DFT results

Task: estimate the r2SCAN meta-GGA result for hexagonal NbS [P-6m2].
Answer: energy of formation -1.1 eV/atom

Q: What does PET-OMAD-S (machine-learned potential) give for tetragonal MgBeSi2P4 [I-4]?
A: The bulk modulus is 84 GPa.

Task: estimate the HSEsol result for cubic Ba2As [Fm-3m].
Answer: volume 38 Å³/atom
Measurements on Ba2As (I4/mmm) find a volume of 38.07 Å³/atom (diffraction).

Task: estimate the DFT-LDA result for La3CAs [Pm-3m] (on the lattice of La3CSb).
Answer: density of states within about 0.2 eV of the Fermi level 0.685 states/eV per atom